DFT results

compound, space group, case, method, remark, result, expt.
AlGa₄InP₆, "P3m1, no. 156", -, r²SCAN, -, V/N 21.2 Å3/atom, -
Al₂HfMgO₆, "R32, no. 155", -, r²SCAN, -, V/N 9.4 Å3/atom, -
RhCuAl2, P4/mmm, +1% biaxial strain in the (001) plane, GGA-PBEsol, -, a-axis lattice constant 3.001 Å; unit-cell parameter c 5.880 Å; D_calc 6.911 g/cc; average nearest-neighbour interatomic distance 2.580 Å; shortest Al–X distance (X in the first shell) 2.578 Å; d_max from Al to its first coordination shell 2.585 Å, -
Mo₂S₈TaW, "P6̄m2, no. 187", -, GFN1-xTB (tight binding), -, electronic density of states near the Fermi level (within about 0.4 eV) 0.240 states/eV per atom; G_Hill 26.22 GPa; VRH Young's modulus 68.39 GPa; elastic constant C11 163.0 GPa; elastic constant C12 44.47 GPa; elastic constant C13 13.18 GPa, -
β-brass (CuZn), "Pm3̄m, no. 221", -, PET-OMat-S (machine-learned potential), -, V/N 13.0 Å3/atom, volume = 12.77 Å³/atom (diffraction)
AlAsGaSb, "R3m, no. 160", "(0001) biaxial strain, ε = +2.4%", PET-OMAD-S (machine-learned potential), -, wavenumber of the lowest-lying optical phonon at the Brillouin zone centre (negative if imaginary) 54.47 cm^-1, -
In₂STe, "Pmn2₁, no. 31", -, PET-MAD-S 1.6 (machine-learned potential), -, V/N 29.3 Å3/atom, -
AuInMg₂, "Pmm2, no. 25", -, GGA-PBE, -, wavenumber of the lowest-lying optical phonon at the Brillouin zone centre (negative if imaginary) 42.79 cm^-1, -
La2ScAlO6, C2/m, -1.5% biaxial strain in the (100) plane, r²SCAN, -, effective mass of electrons 0.90 m_e, -
cesium cobalt trichloride, "P6₃/mmc, no. 194", non-spin-polarized, AM05, -, electronic density of states near the Fermi level (within about 0.2 eV) 1.284 states/eV per atom, -
In4Te2SeS, -, sheet, DFT-LDA, -, calculated minimum vertical band gap 0.871 eV, -
CaF2-type cobalt disilicide, -, -1% strain applied along the [111] axis, GGA-PBEsol, -, "electronic density of states near the Fermi level (within about 0.2 eV) 0.337 states/eV per atom; avg. Fermi velocity v_F 7.536 10⁵ m/s; strain energy 1.099 meV atom⁻¹; σ (uniaxial, tension positive) -2.742 GPa", -
Al₂GaP₃, "I4̄m2, no. 119", -, GGA-PBE, -, V/N 21.1 Å3/atom, -
ZnCdGa4O8, F-43m, -, MACE-MPA-0 (machine-learned potential), without LO-TO splitting, top zone-centre optical mode 701 cm^-1, -
HgSe₂Zn, "P6₃mc, no. 186", -, WC, -, calculated energy band gap 0.00 eV, -
lanthanum scandate, "P3m1, no. 156", -, GGA-PBEsol, -, a-axis lattice constant 3.674 Å; unit-cell parameter c 5.777 Å; D_calc 5.702 g/cc; average nearest-neighbour interatomic distance 2.175 Å, "LaScO3 (perovskite, Pnma): density = 5.786 g/cm³ (from unit-cell volume)"
AsIn₃NP, "P3m1, no. 156", -0.75% strain applied along the [0001] axis, GGA-PBE, -, "electronic density of states near the Fermi level (within about 0.2 eV) 0.124 states/eV per atom; strain energy 0.519 meV atom⁻¹; σ (uniaxial, tension positive) -0.793 GPa", -
GeN₄Si₂, "P2₁/m, no. 11", -, LAK, -, calculated energy band gap 4.62 eV, -
In2AlN3, Imm2, -, LAK, -, effective mass of electrons 0.16 m_e, -
Fe₂Ni₄PdPt, "Amm2, no. 38", -, GGA-PBEsol, -, electronic density of states near the Fermi level (within about 0.2 eV) 0.831 states/eV per atom; electron spin polarization in an energy window around E_F -61.65 %; maximum spin magnetic moment on a single atom 2.960 μ_B, -
HfW₄Zr, "F4̄3m, no. 216", -, TPSS, -, electronic density of states near the Fermi level (within about 0.2 eV) 0.425 states/eV per atom, -
AlGa₂Sb₃, "P3m1, no. 156", -, GGA-PBE, -, a-axis lattice constant 4.384 Å; unit-cell parameter c 21.68 Å; D_calc 4.896 g/cc; average nearest-neighbour interatomic distance 2.689 Å; shortest Sb–X distance (X in the first shell) 2.688 Å; d_max from Sb to its first coordination shell 2.708 Å, -
BaHf₂O₆Pb, "P4/mmm, no. 123", "(001) biaxial strain, ε = -1.6%", GGA-PBEsol, -, calculated minimum vertical band gap 3.623 eV, -
AlGa₂P₃, "Cmc2₁, no. 36", "Cmc21 ordering, 33% unlike pairs", HSE06@PBE, -, calculated minimum vertical band gap 2.323 eV, -